crystal; symmetry; case; theory; remark; result; expt.
orthorhombic ordered In0.5Al0.5P0.5As0.5; #25; -; r2SCAN; -; lowest optical phonon at the zone centre (negative if imaginary) 85.41 cm⁻¹; -
Gd3Se2F4; I4/mmm; -; r2SCAN; without LO-TO splitting; highest zone-center phonon 348 cm⁻¹; -
hexagonal Pd2Co3In3; #189; -; PBEsol; -; magnetic moment 0.48 μB per atom; -
monoclinic C2H8FN4O4P; #9; -; HSE06+D3; -; "lattice constant a 6.554 Å; lattice constant b 6.968 Å; lattice constant c 16.27 Å; density 1.821 g/cm³; mean distance to the nearest neighbour 1.151 Å; β of the conventional cell 97.36 °"; a = 6.657, b = 6.995, c = 16.288 Å (single crystal, 119.8 K, single-crystal X-ray diffraction, on the paper's own axes)
tetragonal Cu3VSe2Te2; #119; -; PBEsol; -; volume 22.7 Å³ per atom; -
rhombohedral GeSb3; #166; lattice fixed to that of SnSb3; HSE06; -; density of states within about 0.2 eV of the Fermi level 0.328 states/eV per atom; -
orthorhombic Al4CO4; #36; (001) in-plane biaxial strain of +1%; r2SCAN; -; volume 12.5 Å³ per atom; unstrained Al4CO4 (Cmc21): volume 12.46 Å³/atom (diffraction)
orthorhombic YSc2InN4; #47; -; HSE06; -; calculated smallest direct gap 1.813 eV; -